Simulation summary

monoclinic ordered Sn0.5Si3.5GeC3 [Pm], phosphorus on the silicon site (PSi) (site 4 of 7), on 1 of 14 sublattice sites | DFT-PBEsol | a 5.813 Å | lattice parameter b 3.272 Å | c-axis length 11.20 Å | mean dopant–neighbour distance over the 2 closest atoms 1.888 Å | change in average atomic volume 0.049 %
trigonal As3 Ga6 N2 P1 [P31m] | PET-OMat-S (machine-learned potential) | cell volume per atom 19 Å³/atom
zincblende gallium bismuthide (110) surface, 4.5 Å slab | vdW-DF-cx | EA 3.6 eV
Co2GeSi [P21], (001) surface, 13.5 Å film | DFT-PBEsol | average nearest-neighbor distance 2.291 Å | film thickness t from the outermost nuclear positions 12.76 Å | shortest interatomic distance d_min 2.200 Å
LaTh3Zn2 [Fmm2] | PET-MAD-S 1.6 (machine-learned potential) | B_0 56 GPa
black arsenic, freestanding sheet, 2-layer slab | DFT (LDA) | density of states N(E) averaged over approximately E_F ± 0.2 eV 0.097 states/eV per atom
trigonal Pt1 S1 Te1 [P3m1] | DFT-r2SCAN | density of states N(E) averaged over approximately E_F ± 0.2 eV 0.218 states/eV per atom | average v_F 4.378 10⁵ m/s
Ru2GaAl [P4/mmm], (110) surface, 4.2 Å film | DFT-PBEsol | E_surf 2.4 J/m²
tetragonal Mn2 Ni1 Zn1 (110) surface [P4/mmm], 8.2 Å slab | DFT-PBEsol | work function 4.6 eV
c-indium oxide, cerium on the indium site (CeIn) (site 2 of 2), on 1 of 16 sublattice sites | DFT-PBEsol | a 10.23 Å | mean dopant–neighbour distance over the 6 closest atoms 2.264 Å | change in average atomic volume 2.156 %
trigonal C1 N1 Nb1 Ta1 [P3m1] | DFT-PBEsol | Debye temperature from elastic constants 581.0 K
ZrNCl [R-3m] | optB88-vdW | m_h* (harmonic average over directions) 0.918 m0
monoclinic Nb1 O5 Ta1 [P2/m] | DFT-PBE | cell volume per atom 18 Å³/atom
tetragonal Ge1 Si1 W1 (110) surface [I4mm], 9.2 Å slab | PET-OMAD-S (machine-learned potential) | E_surf 1.9 J/m²
monoclinic ordered In0.5Ga0.5As0.5Sb0.5 [Pm], neutral vacancy on the antimony sublattice (VSb) (next to 1 Ga and 3 In), 32-atom cell, chemical potentials of the pure elements | DFT-PBEsol (remark: doubtful: it includes the strain energy of another functional's geometry) | defect formation enthalpy ΔH_f 1.8 eV
ordered GeS0.5Se1.5, freestanding sheet | DFT-PBEsol | density of states N(E) averaged over approximately E_F ± 0.4 eV 0.249 states/eV per atom
breithauptite (NiSb) [P63/mmc] | DFT-PBEsol | density of states N(E) averaged over approximately E_F ± 0.4 eV 0.525 states/eV per atom
MgCdZn2O4 [Amm2], (010) surface, 8.0 Å film | r²SCAN0+D4 | EA 4.6 eV
α-cristobalite GeO2 [P41212], (001) surface, 7.3 Å film | DFT-PBE | average nearest-neighbor distance 1.743 Å | film thickness t from the outermost nuclear positions 6.880 Å | shortest interatomic distance d_min 1.661 Å
tetragonal Hf2 Ni1 Ru1 (110) surface [P4/mmm], 4.5 Å slab | DFT-PBE | E_surf 1.7 J/m²
triclinic C1 Ge1 Si5 Sn1 [P1] | DFT (LDA) | density of states N(E) averaged over approximately E_F ± 0.4 eV 0.144 states/eV per atom
hexagonal ordered W0.5Mo0.5Se2 [P-6m2], at a (0001) biaxial strain of +0.75% | PBE+D3(BJ) | a 3.301 Å | c-axis length 12.72 Å
monoclinic ordered Al0.25Ga0.75N [Cm] | MS2 (remark: doubtful: it includes the strain energy of another functional's geometry) | formation energy per atom -0.7 eV per atom
Ti6CN5 [P-1] | DFT-PBEsol | density of states N(E) averaged over approximately E_F ± 0.4 eV 0.379 states/eV per atom
rhombohedral Hg1 Pb1 S1 Te1 (11-20) surface [R3m], 4.8 Å slab | DFT-PBEsol | average nearest-neighbor distance 2.645 Å | film thickness t from the outermost nuclear positions 3.140 Å | shortest interatomic distance d_min 2.572 Å
rock-salt AgCl [Fm-3m], (110) surface, 15.4 Å film | DFT-PBEsol | average nearest-neighbor distance 2.661 Å | film thickness t from the outermost nuclear positions 13.60 Å | shortest interatomic distance d_min 2.608 Å
monoclinic Pb4 Se5 Sn1 [C2/m] | DFT-PBEsol | a 7.431 Å | lattice parameter b 4.290 Å | c-axis length 17.71 Å
tetragonal ordered Sr0.5Ba0.5F2 [P4/mmm] | HSE06@PBE | calculated width of the largest electronic gap close to E_F 8.634 eV | calculated energy gap between occupied and unoccupied states 8.634 eV
InGaZnO4 [R3m] | HSEsol | calculated width of the largest electronic gap close to E_F 2.668 eV | calculated energy gap between occupied and unoccupied states 2.668 eV [expt.: InGaZnO4 (R-3m): band gap 3.27 eV (powder, optical gap)]
magnesium iodide, neutral vacancy on the iodine sublattice (VI) in a sheet, I-rich environment, 36 atoms per supercell | PET-OMat-S (machine-learned potential) | defect formation enthalpy ΔH_f 2.4 eV
orthorhombic ordered InTe0.5S0.5 (100) surface [Pmn2_1], 4.3 Å slab | PET-MAD-S 1.6 (machine-learned potential) | E_surf 0.2 J/m²
SiO2 [C2221], (110) surface, 13.2 Å film | HSE06@PBE | EA 3.9 eV [expt.: SiO2 (phase not stated): electron affinity 0.9 eV]